Compound	Symmetry	Method	Result	lab value
Cl₃Ti	P1̄, triclinic	r2SCAN+U+rVV10	density 2.66 g/cm³	Cl3Ti (hexagonal): density = 2.64 g/cm³ (298 K)
AlReTcO6	P42nm	DFT (r2SCAN)	density 7.48 g/cm³; energy above competing phases 10 meV/atom; cohesive energy 5.96 eV/atom	-
MgCoAl2	P42/mnm	DFT (PBE)	density 3.50 g/cm³; energy above competing phases 80 meV/atom; cohesive energy 3.63 eV/atom; states at Fermi level 0.43 per eV per atom	-
Mg3ZnS4	Cmmm	r2SCAN+rVV10	density 3.23 g/cm³; energy above competing phases 82 meV/atom; cohesive energy 3.87 eV/atom	-
scheelite-type NaO₄Tc	-	DFT (r2SCAN)	shear modulus 15.9 GPa; Young's modulus 41 GPa	-
NiO₃Rh	R3̄, rhombohedral	r2SCAN+U	formation energy -1.05 eV/atom	-
BaKO₄Os	I4mm, tetragonal	DFT (r2SCAN)	largest atomic moment 1.10 μB; magnetisation 0.00 T; lead of parallel spins over the best other order -181 meV per magnetic atom	-
anti-CdI2-type OTi₂	-	DFT (PBEsol)	volume 11.9 Å³/atom	-
CuLu₂S₄Tl	Cmcm, orthorhombic	DFT (r2SCAN)	electronic permittivity 7.23	-
La2AgH2	I4/mmm	r2SCAN+D3	formation energy -0.52 eV/atom	-
BiBr3	P213	DFT (PBE)	formation energy -0.70 eV/atom	BiBr3 (P21/c): formation enthalpy = -0.715 eV per atom (at 298 K)
MnO₆SrTc₂	Pc, monoclinic	r2SCAN+U	volume 11.7 Å³/atom	-
FeLiO₄Si	I4̄, tetragonal	r2SCAN+U	magnetic moment 0.00 μB/atom	-
CuLaMg₄	P6̄2m, hexagonal	DFT (r2SCAN)	density 3.56 g/cm³; energy above competing phases 11 meV/atom; cohesive energy 2.57 eV/atom; states at Fermi level 0.63 per eV per atom	-
Co₁₀PdPt₃V₂	Pmm2, orthorhombic	DFT (r2SCAN)	largest atomic moment 2.11 μB; magnetisation 0.89 T; size of the spin polarisation at Fermi level 38 %	-
AgInTe₂	Fd3̄m, cubic	DFT (r2SCAN)	formation energy -0.26 eV/atom	AgInTe2 (I-42d): formation enthalpy = -115 kJ/mol, or -0.298 eV per atom (at 298 K, by electromotive force measurements)